Computed values

Mg₂Cd₃Te₅ (R3m); r2SCAN meta-GGA; unit-cell parameter a 4.614 Å; unit-cell parameter c 56.35 Å; ρ 4.909 g/cm³; mean nearest-neighbour distance 2.814 Å; smallest first-neighbour distance of cadmium 2.834 Å; maximum first-shell Cd–neighbour separation r_max 2.844 Å
CoFe (P-6m2), +1% uniaxial strain along [0001]; DFT (PBE) (remark: doubtful); unit-cell parameter a 2.458 Å; unit-cell parameter c 3.970 Å; ρ 9.173 g/cm³; mean nearest-neighbour distance 2.440 Å; smallest first-neighbour distance of iron 2.440 Å; maximum first-shell Fe–neighbour separation r_max 2.458 Å [experiment: unstrained CoFe (phase not stated): density = 8031 kg/m³]
SrCrSi₂ (I4/mmm), at 4 GPa; DFT (PBE); unit-cell parameter a 3.534 Å; unit-cell parameter c 24.67 Å; ρ 4.221 g/cm³; mean nearest-neighbour distance 2.597 Å; average Cr-site bond length (4 nearest neighbors) 2.422 Å
BaMnPAs (I4/mmm), at 0.5 GPa; DFT (PBEsol); unit-cell parameter a 3.905 Å; unit-cell parameter c 23.04 Å; ρ 5.638 g/cm³; mean nearest-neighbour distance 2.680 Å; smallest first-neighbour distance of manganese 2.330 Å; maximum first-shell Mn–neighbour separation r_max 2.330 Å
Si2CGe (R3m), -1.6% biaxial strain in the (0001) plane; DFT (PBE); unit-cell parameter a 3.393 Å; unit-cell parameter c 18.15 Å; ρ 3.877 g/cm³; mean nearest-neighbour distance 2.039 Å; smallest first-neighbour distance of silicon 1.913 Å; maximum first-shell Si–neighbour separation r_max 2.030 Å
B27 TiSi, at 5 GPa; DFT (PBEsol); unit-cell parameter a 6.372 Å; lattice parameter b 3.591 Å; unit-cell parameter c 4.919 Å; ρ 4.482 g/cm³; mean nearest-neighbour distance 2.445 Å; smallest first-neighbour distance of silicon 2.370 Å [experiment: TiSi (Pnma): a = 6.55, b = 3.64, c = 4.99 Å (published cell of synthetic TiSi, on the paper's own axes); TiSi (orthorhombic, Pnma) at ambient pressure: density = 4.24 g/cm³]
ErNbC₂ (R-3m); DFT (PBEsol); unit-cell parameter a 3.239 Å; unit-cell parameter c 16.44 Å; ρ 9.477 g/cm³; mean nearest-neighbour distance 2.280 Å
YScAlN3 (Imm2), at 4 GPa; DFT (PBEsol); unit-cell parameter a 3.123 Å; lattice parameter b 4.593 Å; unit-cell parameter c 9.383 Å; ρ 5.005 g/cm³; mean nearest-neighbour distance 2.141 Å; smallest first-neighbour distance of nitrogen 2.067 Å
InGa₂P₃ (Imm2), +1% biaxial strain in the (001) plane; DFT (PBEsol); unit-cell parameter a 3.976 Å; lattice parameter b 11.95 Å; unit-cell parameter c 5.541 Å; ρ 4.380 g/cm³; mean nearest-neighbour distance 2.389 Å; smallest first-neighbour distance of gallium 2.362 Å
Sn₃ZnO₄ (Amm2); PBE+D3(BJ); unit-cell parameter a 3.970 Å; lattice parameter b 7.455 Å; unit-cell parameter c 9.421 Å; ρ 5.784 g/cm³; mean nearest-neighbour distance 2.114 Å
TiVO4 (Pc); DFT (PBEsol); unit-cell parameter a 5.414 Å; lattice parameter b 4.561 Å; unit-cell parameter c 5.399 Å; ρ 4.480 g/cm³; mean nearest-neighbour distance 1.855 Å; β (conventional cell) 115.2 °
Hf₂N₂O (P2/c); r2SCAN meta-GGA; unit-cell parameter a 5.778 Å; lattice parameter b 5.457 Å; unit-cell parameter c 7.875 Å; ρ 10.76 g/cm³; mean nearest-neighbour distance 2.078 Å; β (conventional cell) 94.70 °
BaSrZr2O6 (I-42m); DFT (PBEsol); unit-cell parameter a 5.812 Å; unit-cell parameter c 8.364 Å; ρ 5.918 g/cm³; mean nearest-neighbour distance 2.209 Å
KInSn₂O₆ (I-42m), at 4 GPa; DFT (PBE); unit-cell parameter a 5.613 Å; unit-cell parameter c 8.123 Å; ρ 6.324 g/cm³; mean nearest-neighbour distance 2.144 Å; average Sn-site bond length (6 nearest neighbors) 2.077 Å
KYF4 (R-3m); DFT (PBEsol); unit-cell parameter a 3.961 Å; unit-cell parameter c 20.75 Å; ρ 3.604 g/cm³; mean nearest-neighbour distance 2.287 Å; smallest first-neighbour distance of yttrium 2.138 Å; maximum first-shell Y–neighbour separation r_max 2.334 Å [experiment: KYF4 (phase not stated): density = 3.6 g/cm³]
delta′-Ti₂N, -3% biaxial strain in the (001) plane; DFT (PBEsol); unit-cell parameter a 3.983 Å; unit-cell parameter c 8.927 Å; ρ 5.148 g/cm³; mean nearest-neighbour distance 1.999 Å; smallest first-neighbour distance of nitrogen 1.999 Å; maximum first-shell N–neighbour separation r_max 2.052 Å [experiment: unstrained Ti2N (P42/mnm): density = 4.913 g/cm³ (X-ray density); unstrained Ti2N (δ', I41/amd): a = 4.14, c = 8.805 Å (298 K, nominal composition, outside single-phase range)]
trigonal Te, +1.6% biaxial strain in the (0001) plane; r²SCAN+D3(BJ); unit-cell parameter a 4.536 Å; unit-cell parameter c 5.881 Å; ρ 6.064 g/cm³; mean nearest-neighbour distance 2.842 Å; smallest first-neighbour distance of tellurium 2.842 Å; maximum first-shell Te–neighbour separation r_max 2.842 Å [experiment: unstrained Te (P3221): a = 4.456, c = 5.928 Å (293 K, selected value from a critical compilation); unstrained Te (hexagonal-rhombohedral, metallic, P3121): density = 6.24 g/cm³]
ScInAlN₃ (I4mm), +2% uniaxial strain along [110]; DFT (PBEsol); unit-cell parameter a 3.177 Å; unit-cell parameter c 13.06 Å; ρ 5.765 g/cm³; mean nearest-neighbour distance 2.068 Å; smallest first-neighbour distance of nitrogen 2.021 Å; maximum first-shell N–neighbour separation r_max 2.406 Å
SbVAs₂F₂ (P-6m2); PBE+D3(BJ); unit-cell parameter a 2.999 Å; unit-cell parameter c 12.78 Å; ρ 6.014 g/cm³; mean nearest-neighbour distance 2.512 Å; smallest first-neighbour distance of fluorine 2.422 Å; maximum first-shell F–neighbour separation r_max 2.422 Å
TaTiN₂ (P4/mmm); DFT-LDA; unit-cell parameter a 3.028 Å; unit-cell parameter c 4.268 Å; ρ 10.90 g/cm³; mean nearest-neighbour distance 2.134 Å; smallest first-neighbour distance of nitrogen 2.134 Å; maximum first-shell N–neighbour separation r_max 2.141 Å
V₂H (I4₁/amd), -1% biaxial strain in the (001) plane; r2SCAN meta-GGA; unit-cell parameter a 5.795 Å; unit-cell parameter c 6.712 Å; ρ 6.064 g/cm³; mean nearest-neighbour distance 1.800 Å; smallest first-neighbour distance of vanadium 1.800 Å; maximum first-shell V–neighbour separation r_max 1.800 Å [experiment: unstrained V2H (β1, tetragonal, I41/amd): a = 6.035 Å (neutron diffraction)]
TaRe₂Mo₂P₅ (Amm2), at 2.5 GPa; DFT (PBE); unit-cell parameter a 3.171 Å; lattice parameter b 3.255 Å; unit-cell parameter c 28.16 Å; ρ 10.29 g/cm³; mean nearest-neighbour distance 2.451 Å; smallest first-neighbour distance of tantalum 2.488 Å
BaPbTi2O6 (Pmm2); DFT (PBEsol); unit-cell parameter a 3.928 Å; lattice parameter b 7.843 Å; unit-cell parameter c 4.102 Å; ρ 7.047 g/cm³; mean nearest-neighbour distance 2.038 Å; smallest first-neighbour distance of lead 2.517 Å
HfSnS₂Se₂ (Pm), +2.4% biaxial strain in the (100) plane; PBE+D3(BJ); unit-cell parameter a 5.786 Å; lattice parameter b 3.757 Å; unit-cell parameter c 6.700 Å; ρ 5.923 g/cm³; mean nearest-neighbour distance 2.600 Å; smallest first-neighbour distance of sulfur 2.522 Å